Calculated properties

Q: What does r²SCAN give for NiGaO(PO4) (space group C2/m)?
A: The modulus of rigidity is 53 GPa and the Young's modulus is 134 GPa.

Q: What does r²SCAN give for ThGeS (space group I4/mmm)?
A: The modulus of rigidity is 62.2 GPa and the Young's modulus is 156 GPa.

Q: What does r²SCAN give for HfVMoN (space group P4/nmm)?
A: The modulus of rigidity is 130 GPa and the Young's modulus is 329 GPa.

Task: estimate the r²SCAN result for Lu2CoSi3 (space group P6/mmm).
Answer: modulus of rigidity 78 GPa and Young's modulus 191 GPa

Q: What does r²SCAN+rVV10 give for Cs2PbO3 (space group Cmcm)?
A: The modulus of rigidity is 14 GPa and the Young's modulus is 39 GPa.

Task: estimate the r²SCAN result for LiBePO4 (space group I-4).
Answer: modulus of rigidity 54.4 GPa and Young's modulus 133 GPa

Q: What does GGA-PBE give for YRhGa (space group Pnma)?
A: The modulus of rigidity is 29 GPa and the Young's modulus is 79 GPa.

Q: What does r²SCAN give for ScCuPb (space group Pnma)?
A: The modulus of rigidity is 35 GPa and the Young's modulus is 93 GPa.

Q: What does r²SCAN give for YNiSi2 (space group Cmcm)?
A: The modulus of rigidity is 73 GPa and the Young's modulus is 184 GPa.

Task: estimate the r²SCAN result for MoCoP (space group Pnma).
Answer: modulus of rigidity 131.4 GPa and Young's modulus 338 GPa

Task: estimate the r²SCAN result for MgAl2O4 spinel.
Answer: modulus of rigidity 107 GPa and Young's modulus 272 GPa
Measurements on it find a shear modulus of 107.8 GPa (293 K, resonant sphere technique) and a Young's modulus of 273 GPa (ceramic).

Q: What does r²SCAN give for Ta2Ni3Si Laves phase?
A: The modulus of rigidity is 130 GPa and the Young's modulus is 330 GPa.